Computed values

Calculations on the magnesium niobium nitride Mg2NbN3 (space group C2/c) with r2SCAN meta-GGA yield a formation energy of -1.21 eV atom⁻¹. With r²SCAN+rVV10, we obtain for YGeSi (space group Cmcm) a formation energy of -0.58 eV atom⁻¹. With r²SCAN+U, we obtain for PrFeO3 (space group Pnma) a formation energy of -2.78 eV atom⁻¹. Experiment gives it a formation enthalpy of -1365 kJ/mol (compiled experimental thermochemistry). Calculations on KMn4NCl6 (space group Pma2) with HSE06 hybrid DFT yield a formation energy of -1.45 eV atom⁻¹. With r2SCAN meta-GGA, we obtain for the lithium iron aluminum hydride LiFeAlH6 (space group R3) a formation energy of -0.19 eV atom⁻¹. With GGA-PBE, we obtain for the Zr-Fe-Sn compound Zr2Fe3Sn (space group R-3m) a formation energy of -0.26 eV atom⁻¹. With r²SCAN+U, we obtain for the actinium manganese palladium oxide Ac2MnPdO6 (space group P2_1/c) a formation energy of -2.62 eV atom⁻¹. Calculations on 2H-NbSe2 (space group P6_3/mmc) with r²SCAN+rVV10 yield a formation energy of -1.01 eV atom⁻¹. Calculations on the lanthanum tin telluride La2SnTe4 (space group I-42d) with r²SCAN+rVV10 yield a formation energy of -1.38 eV atom⁻¹. With r2SCAN meta-GGA, we obtain for K2CoH6 (space group I4/mmm) a formation energy of -0.16 eV atom⁻¹. Calculations on LuSBr (space group Pmmn) with GGA-PBE yield a formation energy of -1.97 eV atom⁻¹. Calculations on FrTaCl6 (space group R-3) with HSEsol yield a formation energy of -1.70 eV atom⁻¹. With r²SCAN0, we obtain for the francium sodium lanthanum chloride Fr2NaLaCl6 (space group R3) a formation energy of -2.45 eV atom⁻¹. Calculations on the cobalt scandium ruthenium oxide CoSc2RuO6 (space group R3) with r²SCAN+U yield a formation energy of -2.52 eV atom⁻¹. Calculations on the erbium nickel antimonide Er2NiSb2 (space group P-4m2) with r2SCAN meta-GGA yield a formation energy of -1.11 eV atom⁻¹. Calculations on CsGa27Ge25Te26 (space group P3) with r²SCAN+rVV10 yield a formation energy of -0.28 eV atom⁻¹.